Calculated properties

Zr2V2WMo (space group C2/m)
functional: PBEsol
computed energy band gap: 0.00 eV

TiO2 (space group Pca21), constrained to the HfO2 lattice
functional: optB88-vdW
computed energy band gap: 1.85 eV
lab value: unstrained TiO2 (phase not stated): band gap 3.0 eV (bulk)

CaMgSi (space group Pnma)
functional: PBE
computed energy band gap: 0.00 eV
lab value: band gap 0.26 eV (photoemission)

Zr4CN2 (space group I4/mmm), +3% uniaxial strain along [110]
functional: PBEsol
computed energy band gap: 0.00 eV

PdNiGe2 (space group Pmn21)
functional: PBE
computed energy band gap: 0.00 eV

cubic perovskite BaTiO3
functional: PBE+U
computed energy band gap: 1.98 eV
lab value: band gap 3.41 eV (thermal gap from high-temperature equilibrium conductivity (above 600 C), conductivity minimum vs PO2)

Ni4Co4CN (space group P4/mmm)
functional: PBE
computed energy band gap: 0.00 eV

YScInN3 (space group P-3m1), +3% biaxial strain in the (0001) plane
functional: PBE
computed energy band gap: 0.71 eV

ordered Hf0.2Ti0.8N (space group I4/m), -1.5% (100) biaxial strain
functional: WC
computed energy band gap: 0.00 eV

Ni3Ag3Sn2 (space group P-4m2), biaxially strained by -3% in the (110) plane, cell otherwise fixed
functional: LDA
computed energy band gap: 0.00 eV

beta-Ge3N4
functional: LAK
computed energy band gap: 2.86 eV

Sr3Ti2SnO9 (space group P4/mmm), -2.4% uniaxial deformation along [001]
functional: PBE0
computed energy band gap: 4.10 eV

alpha-CTa2 (space group P-3m1)
functional: r2SCAN
computed energy band gap: 0.00 eV
lab value: band gap 0 eV (a metal, no gap)

Pt3TeS2Se3, two-dimensional structure
functional: LDA
computed energy band gap: 1.36 eV

SnSiC2 (space group P3m1)
functional: HSE06@PBE
computed energy band gap: 1.85 eV

Sc4O3S3 (space group P2/m)
functional: HSE06
computed energy band gap: 0.97 eV